r2SCAN gives Ti3GeC2 MAX phase a polycrystalline Poisson's ratio ν of 0.205, a C12 of 96.8 GPa, a C13 of 97.5 GPa, a C33 of 350 GPa and a C44 of 138 GPa. Experimentally, it has a Poisson's ratio of 0.19 (300 K, ultrasonic pulse echo). r2SCAN0 predicts that Pd3P2S8 (space group P-3m1) has a lattice parameter a of 7.048 angstrom and a lattice parameter c of 7.301 angstrom. Experiment gives it a = 6.836, c = 7.239 Å (diffraction).